{"compound": "Ti5Al2", "space_group": "C2/m, #12", "method": "HISS", "shear modulus (Hill average) [GPa]": 78.13, "Young's modulus (Hill average) [GPa]": 195.2, "Poisson's ratio (Hill average)": 0.249, "longitudinal speed of sound in a polycrystal [km/s]": 7.432, "transverse speed of sound in a polycrystal [km/s]": 4.296, "elastic Debye temperature [K]": 558.4}
{"compound": "CdZn4Te4S", "space_group": "I-4, #82", "method": "HSE06", "volume [Å³ per atom]": 28.0}
{"compound": "ordered Mg0.8Zn0.2S", "space_group": "I-4m2, #119", "method": "PBEsol", "static dielectric constant": 7.2}
{"compound": "Sr2ZrMnO6", "space_group": "Fm-3m, #225", "method": "r2SCAN", "remark": "not the ground state", "volume [Å³ per atom]": 12.4}
{"compound": "CeZrPd2Sb2", "space_group": "C2/m, #12", "system": "-1.5% uniaxial strain parallel to [11-20]", "method": "PBEsol", "volume [Å³ per atom]": 21.0}
{"compound": "cubic double perovskite Sr2MnTeO6", "method": "PBEsol", "remark": "not the ground state", "Poisson's ratio (Hill average)": 0.312, "longitudinal speed of sound in a polycrystal [km/s]": 6.134, "transverse speed of sound in a polycrystal [km/s]": 3.209, "elastic Debye temperature [K]": 456.6}
{"compound": "LiPd5As", "space_group": "P4/mmm, #123", "method": "optB86b-vdW", "remark": "doubtful", "density of states within about 0.2 eV of the Fermi level [states/eV per atom]": 0.465}
{"compound": "Mg3Hf3Ir3InGa2", "space_group": "Imm2, #44", "method": "PBEsol", "theoretical band gap [eV]": 0.93}
{"compound": "CaGeN", "space_group": "P4/nmm, #129", "system": "+1% uniaxial strain parallel to [001]", "method": "HISS", "volume [Å³ per atom]": 15.7}
{"compound": "LaPbSbO6", "space_group": "P312, #149", "system": "P = 15 GPa", "method": "BLYP", "remark": "without LO-TO splitting", "highest zone-center phonon frequency [cm⁻¹]": 673}
{"compound": "AlInGaBAs4", "space_group": "Pm", "system": "at 1.5 GPa", "method": "HSE06", "longest distance from Ga to its first shell of neighbours [Å]": 2.515, "change in volume [%]": -1.843}
{"compound": "Na2MgSnSe4", "space_group": "I-4, #82", "system": "P = 1 GPa", "method": "HSE06", "theoretical band gap [eV]": 2.65}
{"compound": "MnSi2", "space_group": "P6422", "method": "HISS", "remark": "doubtful", "volume [Å³ per atom]": 13.5}
{"compound": "TaCu2", "space_group": "P6/mmm", "method": "r2SCAN", "density [g/cm³]": 12.62, "mean distance to the nearest neighbour [Å]": 2.500, "lattice constant a [Å]": 4.237, "lattice constant c [Å]": 2.607, "mean distance from the Ta site to its 14 nearest neighbours [Å]": 2.748}
{"compound": "LiTaTe2", "space_group": "P6_3/mmc, #194", "method": "SCAN0", "volume [Å³ per atom]": 22.0}
{"compound": "PbLaAgSeTe2", "space_group": "Cmcm, #63", "method": "r2SCAN", "lowest optical phonon at the zone centre (negative if imaginary) [cm⁻¹]": -31.63}
{"compound": "Au3PS4", "space_group": "P-43m, #215", "method": "MS2", "density of states within about 0.2 eV of the Fermi level [states/eV per atom]": 0.089}
{"compound": "Ag2InGaSe4", "space_group": "I-42m", "method": "TASK", "mean electron effective mass [electron masses]": 0.12}
{"compound": "SrCu2Sn2", "space_group": "C2/m, #12", "system": "+2% strain along [001], no Poisson relaxation", "method": "PBEsol", "remark": "without LO-TO splitting", "highest zone-center phonon frequency [cm⁻¹]": 199}
{"compound": "WFeIrRh", "space_group": "I-4m2", "method": "PBEsol", "formation energy [eV per atom]": -0.21}
{"compound": "PdNiSn4", "space_group": "P4/mmm, #123", "method": "PBEsol", "formation energy [eV per atom]": -0.32}
{"compound": "MgPb3SnSe5", "space_group": "R3m, #160", "system": "cell parameters taken from MgPb3SnS5", "method": "r2SCAN", "remark": "without LO-TO splitting", "highest zone-center phonon frequency [cm⁻¹]": 262}
{"compound": "Y2BiO2", "space_group": "I4/mmm, #139", "method": "r2SCAN", "lowest optical phonon at the zone centre (negative if imaginary) [cm⁻¹]": 58.64}
{"compound": "SrMgPdGe2", "space_group": "I-4m2, #119", "system": "under +3% shear between [100] and [001]", "method": "HSE03", "density of states within about 0.2 eV of the Fermi level [states/eV per atom]": 0.292, "energy relative to the unstrained cell [meV/atom]": 3.119, "shear stress [GPa]": 1.543}
{"compound": "LiHfPdAl", "space_group": "F-43m", "method": "vdW-DF-cx", "formation energy [eV per atom]": -0.57}
{"compound": "Cd3HgZn2S6", "space_group": "P3m1", "method": "PET-OMat-S (machine-learned potential)", "lowest optical phonon at the zone centre (negative if imaginary) [cm⁻¹]": 25.02, "mean lattice thermal conductivity at 300 K [W/(m K)]": 2.869, "lattice thermal conductivity across the c axis at 300 K [W/(m K)]": 3.308, "lattice thermal conductivity along the c axis at 300 K [W/(m K)]": 1.992, "mean lattice thermal conductivity at 300 K with a single isotope of each element [W/(m K)]": 2.942}
{"compound": "ScIn2N3", "space_group": "P3m1, #156", "method": "WC", "mean electron effective mass [electron masses]": 0.12}
{"compound": "ordered RhCd0.5Hg1.5", "space_group": "Cmmm, #65", "method": "LDA", "formation energy [eV per atom]": 0.03}
{"compound": "TaS2 (tantalum(IV) sulfide)", "space_group": "R-3m, #166", "system": "-0.8% uniaxial strain parallel to [1-100]", "experimental value": "unstrained TaS2 (Fmm2): volume = 35.06 Å³/atom (diffraction)", "method": "rVV10", "volume [Å³ per atom]": 20.2}
{"compound": "BaScSiF", "space_group": "P4/nmm, #129", "system": "-0.75% isotropic strain within the (100) plane", "method": "evGW0@PBEsol", "theoretical band gap [eV]": 1.78}
{"compound": "In6P5Sb", "space_group": "P3m1, #156", "method": "PBEsol", "shear modulus (Hill average) [GPa]": 27.45, "Young's modulus (Hill average) [GPa]": 71.55, "elastic constant C11 [GPa]": 99.16, "elastic constant C12 [GPa]": 45.80, "elastic constant C13 [GPa]": 34.24, "elastic constant C33 [GPa]": 119.2}
{"compound": "Zr2CdC", "space_group": "P6_3/mmc, #194", "method": "r2SCAN", "resistivity from phonons at 300 K (in the basal plane) [μΩ cm]": 19.82, "resistivity from phonons at 300 K (along c) [μΩ cm]": 119.3, "electron-phonon coupling constant λ": 0.336, "electrons' mean free path at 300 K [nm]": 6.580}